* monoclinic Na<sub>2</sub>CuF<sub>4</sub> (space group P2<sub>1</sub>/c), (010) in-plane biaxial strain of +1.2%: HSE06 hybrid DFT largest spin moment on one atom 0.811 μB
* CoZrO3 (space group R-3): r2SCAN meta-GGA largest spin moment on one atom 2.638 μB
* rhombohedral Ba<sub>2</sub>MnGa<sub>2</sub>O<sub>6</sub> (space group R-3m), under 5 GPa: SCAN largest spin moment on one atom 2.834 μB
* perovskite SrVO<sub>3</sub>, strained +4.5% in shear between [110] and [001]: HSE06 hybrid DFT largest spin moment on one atom 0.849 μB
* CoCl2 (space group P-3m1): M08-SO largest spin moment on one atom 2.707 μB [measured: CoCl2 (rhombohedral, R-3m): ordered moment = 3.1 μB (for Co, neutron diffraction)]
* MgV2O5 (space group Cmcm), +2.25% shear strain between [001] and [100]: GGA-PBEsol largest spin moment on one atom 0.984 μB, energy relative to the unstrained cell 1.543 meV/atom, shear stress 1.742 GPa
* tetragonal KMnF<sub>2</sub>Cl<sub>2</sub> (space group P4/mmm): HSE06 hybrid DFT largest spin moment on one atom 3.981 μB
* monoclinic Na<sub>2</sub>UO<sub>3</sub> (space group C2/m): HSE06 hybrid DFT largest spin moment on one atom 2.017 μB
* rhombohedral MgVO<sub>3</sub> (space group R-3), AFM stacking of FM (10-10) layers: HSE06 hybrid DFT largest spin moment on one atom 0.803 μB, energy relative to the ferromagnetic start -132.4 meV per V atom
* tetragonal NbCoSe<sub>2</sub> (space group P-4m2): HSEsol largest spin moment on one atom 1.800 μB
* orthorhombic Cr<sub>2</sub>Se<sub>2</sub>ClI (space group Pmm2): MVS largest spin moment on one atom 3.249 μB
* monoclinic TiMnO<sub>4</sub> (space group P2<sub>1</sub>/c), (001) in-plane biaxial strain of +2%: WC largest spin moment on one atom 2.525 μB
* tetragonal FePt<sub>6</sub>Au (space group P4/mmm): GGA-PBEsol largest spin moment on one atom 3.172 μB, orbital moment of the most magnetic element 0.062 μB
* CsVCl3 (space group P63/mmc): TASK largest spin moment on one atom 2.743 μB [measured: ordered moment = 1.97 μB (for V, extrapolated to 0 K, by neutron scattering)]
* orthorhombic VAu<sub>2</sub> (space group Cmcm), (001) in-plane biaxial strain of -1.5%, no out-of-plane cell relaxation: GGA-PBEsol largest spin moment on one atom 1.766 μB, mean in-plane stress, positive in tension -6.977 GPa
* cubic BaCrF<sub>6</sub> (space group Fm-3m), using the SrCrF<sub>6</sub> cell parameters: HSE12s largest spin moment on one atom 2.042 μB